Calculated properties

When the (010) surface of W2Si3Ge in Amm2 (6.9 Å film) is calculated with PBEsol, the vacuum work function is 4.41 eV. When WNb4CN4 in #156 is calculated with r2SCAN+SOC, the N(E) within ~0.4 eV of EF is 0.206 states/eV per atom. We ran LAK on Ba replacing K (BaK) in TiNaKF6 in #216 (1/4 substitution) (remark: doubtful: it includes the strain energy of another functional's geometry) and found that its substitution energy is -1.81 eV. When the (10-10) facet of 2H-silicon carbide (13.4 Å layer with hydrogen surface passivation) is calculated with HSEsol, the calculated energy band gap is 3.51 eV. Measurements on bulk SiC (2H, P63mc) find a band gap of 3.3 eV (indirect). We ran PBE on a (100)-oriented slab of TaPO5 (film thickness ~10 Å, plane indexed on the ordered lattice) and found that its calculated energy band gap is 2.33 eV. We ran PBE0@PBE on a (110)-oriented slab of aluminum arsenide (roughly 14 Å in thickness, outermost As sites occupied by Sb) and found that its E_vac − E_VBM is 5.45 eV. We ran PBE on Pd replacing Pt (PdPt) (5-fold site) in Pt2MoSi3 in #26 (12.5% Pd-doped) and found that its N(E) within ~0.4 eV of EF is 0.220 states/eV per atom. When B substituting for C (site 2 of 2) in Si3CGe2 in Cm (25% B) is calculated with PBEsol, the cell parameter a is 12.26 Å, the lattice parameter b is 3.582 Å, the unit-cell edge length c is 10.42 Å, the mean distance between the dopant and its 4 nearest neighbours is 2.063 Å and the relative change in volume per atom is 1.029 %. We ran PBE on bismuth oxyselenide in #139 and found that its calculated lowest direct bandgap is 1.641 eV. We ran PBE on the (110) facet of D03 triiron aluminide (slab thickness = 4.1 Å) and found that its N(E) within ~0.2 eV of EF is 0.794 states/eV per atom, its spin polarization around the Fermi energy is -15.46 % and its maximum atom-resolved spin moment is 2.429 μB. We ran PBEsol on a neutral N monovacancy (VN) (site 1 of 4) in ordered Hf0.25Zr0.5Ti0.25N in #25 (relative to the pure elements, supercell of 32 atoms) and found that its formation energy E_f is 3.36 eV. When NbW4 in I4/mmm is calculated with PBEsol, the V/N is 16.0 Å^3/atom. We ran PBE on the (100) surface of LiAgF2 in Pmn21 (6.3 Å film) and found that its electron affinity χ is 4.52 eV. When the (100) surface of rutile GeO2 in P42/mnm (6.7 Å film) is calculated with PBE, the E_vac − E_VBM is 8.44 eV. When CsNiCl3 in P63/mmc is calculated with PBE, the maximum atom-resolved spin moment is 1.485 μB. In the lab, CsNiCl3 (P63/mmc) shows an ordered moment of 0.9 μB (for Ni, neutron diffraction). When Cd replacing Sb (CdSb) in cubic Ti3Sb (25% Cd-doped) is calculated with PBE (remark: doubtful: the average over energy may be far from the value at the Fermi level itself, and can even change the other way), the N(E) within ~0.4 eV of EF is 1.409 states/eV per atom.